DFT results

An atomically thin sheet of orthorhombic Pd₂Se₃ (palladium selenide) in Cmcm (2L) was studied in HSEsol, where its calculated smallest direct gap equals 1.260 eV.

A (1 0 0)-oriented surface of orthorhombic CdS₂Se₃Zn₄ in Imm2 (t_film = 7.9 Å) was studied in r2SCAN meta-GGA, where its calculated smallest direct gap equals 2.331 eV.

The (010) surface of Bi5Sb7 in Cm (13.2 Å film) was studied in HSE06 hybrid DFT (remark: doubtful: the cells may differ in a second way, such as a distortion that only some of them made, so their differences needn't come from the stated change), where its calculated smallest direct gap equals 0.562 eV.

Within SCAN+rVV10, BaAuBiSe3 in P21/m (remark: doubtful: the cell's symmetry or starting geometry may have kept it from a lower structure) is found to have a calculated smallest direct gap of 0.812 eV.

A (1 0 0)-oriented surface of orthorhombic GaMgNO in Pca2₁ (t_film = 8.4 Å) was studied in r²SCAN+SOC, where its calculated smallest direct gap equals 2.198 eV.

Within HISS+SOC, a sheet of IrPS3Se in C2/m (2 layers) is found to have a calculated smallest direct gap of 3.183 eV.

Within HSE06+D3, an atomically thin sheet of monoclinic AlBiSe (aluminum bismuth selenide) in P2₁/m (1-layer slab) is found to have a calculated smallest direct gap of 1.670 eV.

tetragonal Ag₂InGaTe₄ (silver indium gallium telluride) in I4̄2m was studied in HISS, where its calculated smallest direct gap equals 0.901 eV. As measured, AgGa0.5In0.5Te2 (alloy, I-42d) has a band gap of 1.14 eV (film, optical absorption).